Task: estimate the DFT-PBEsol result for ReSi in P213.
Answer: EPC constant λ 0.668 and mean free path of electrons at 300 K 2.318 nm

Q: What does DFT-PBEsol give for RbZnAs in P-6m2?
A: The Hill shear modulus is 22.71 GPa, the polycrystalline Young's modulus (Hill) is 55.65 GPa, the elastic constant C11 is 96.77 GPa, the elastic constant C12 is 30.12 GPa and the elastic constant C13 is 7.47 GPa.

Task: estimate the DFT-PBEsol result for chalcopyrite CuInS2 in I-42d.
Answer: lowest zone-center optical phonon frequency (negative if imaginary) 72.38 cm^-1

Task: estimate the RPA@r2SCAN result for L12 NbAl3.
Answer: formation energy -0.28 eV per atom
Experiment gives NbAl3 (I4/mmm) a formation enthalpy of -28.4 kcal/mol, or -0.308 eV/atom (298 K).

Task: estimate the BEEF-vdW result for AgGaP2Se5S in P1.
Answer: formation energy -0.23 eV per atom

Task: estimate the Stillinger-Weber (force field) result for Cd7S2Te5 in R3m.
Answer: Hill shear modulus 23.56 GPa, polycrystalline Young's modulus (Hill) 60.57 GPa, elastic constant C11 80.35 GPa, elastic constant C12 31.63 GPa, elastic constant C13 28.75 GPa and elastic constant C33 84.99 GPa

Q: What does DFT-PBEsol give for Rb2PdSe2 in Immm?
A: The highest Γ-point phonon frequency of the simulation cell is 234.1 cm^-1.

Q: What does r2SCAN+rVV10 give for MgCdSSe in Pmm2?
A: The computed direct gap Eg,dir is 2.140 eV.

Task: estimate the DFT-PBEsol result for CuHg2AlTe4 in I-42m.
Answer: bulk modulus 49 GPa

Task: estimate the DFT (r2SCAN) result for V6GaSb in Pm-3.
Answer: formation energy -0.23 eV per atom

Q: What does DFT (LDA) give for HfIrRh2 in P4/mmm (remark: doubtful: the average over energy may be far from the value at the Fermi level itself, and can even change the other way)?
A: The density of states within about 0.2 eV of the Fermi energy is 0.874 states/eV per atom.

Task: estimate the mBEEF result for SrCa2As2 in P-3m1 (+1.2% biaxial strain in the (0001) plane).
Answer: computed direct gap Eg,dir 2.445 eV

Q: What does MACE-MPA-0 (machine-learned potential) give for Ca3Nb2O8 in R-3m (remark: doubtful: the cell is unstable against strain in DFT)?
A: The elastic constant C11 is 114.5 GPa, the elastic constant C12 is 65.60 GPa, the elastic constant C13 is 70.42 GPa, the elastic constant C33 is 228.9 GPa and the elastic constant C44 is -90.03 GPa.

Task: estimate the HSEsol result for CsK2As in Fm-3m (on the lattice of CsK2Sb).
Answer: computed band gap 0.87 eV

Task: estimate the DFT-PBEsol result for LuCuO2 in R-3m (-1% biaxial strain in the (10-10) plane) (remark: without LO-TO splitting).
Answer: highest optical phonon frequency at Γ 702 cm^-1

Task: estimate the SOGGA result for cubic ZnSe (+1.5% uniaxial strain along [001]) (remark: doubtful).
Answer: mean high-frequency relative permittivity 7.441 and zero-frequency electronic refractive index (directional average) 2.728
As measured, unstrained ZnSe (F-43m) has an electronic permittivity of 5.75 (286 K) and a refractive index of 2.66 (wavelength given as 500-600 nm).

Task: estimate the hybrid DFT (HSE06) result for Be2CdZnO4 in P3m1 (remark: doubtful: it includes the strain energy of another functional's geometry).
Answer: formation energy -1.80 eV per atom

Q: What does r2SCAN-L give for CaMg2Bi2 in P-3m1 (at 0.5 GPa)?
A: The cell volume per atom is 29.4 Å³ per atom.
In the lab, CaMg2Bi2 (P-3m1) at ambient pressure shows a volume of 29.57 Å³/atom (173 K, diffraction).

Q: What does DFT-PBEsol give for GdSnAl3 in I4mm (on the lattice of GdGaAl3)?
A: The net magnetic moment μ is 1.38 μB/atom.

Q: What does DFT-PBEsol give for Ti2VB6 in P6/mmm?
A: The elastic constant C33 is 469.4 GPa, the elastic constant C44 is 267.6 GPa, the ν (Hill average) is 0.138, the longitudinal sound speed in the polycrystalline material is 11.42 km/s, the vt (polycrystal) is 7.401 km/s and the elastic Debye temperature θD is 1202 K.

Q: What does mBEEF give for CaLa2Zn in P4/mmm?
A: The cell volume per atom is 34.0 Å³ per atom.

Q: What does DFT (r2SCAN) give for BiPO4 in Cmcm (at 8 GPa)?
A: The lattice parameter a is 6.850 Å, the lattice parameter b is 6.227 Å, the unit-cell edge length c is 7.008 Å, the mass density is 6.755 g/cm^3, the average nearest-neighbor distance is 1.666 Å and the minimum distance from O to its nearest neighbors is 1.529 Å.
In the lab, BiPO4 (P21/m) at ambient pressure shows a density of 6.323 g/cm³.

Q: What does HSEsol give for Ga2AlP2Sb in P3m1?
A: The computed direct gap Eg,dir is 0.469 eV.

Task: estimate the TM result for Ta2CuCS2 in P3m1.
Answer: cell volume per atom 14.4 Å³ per atom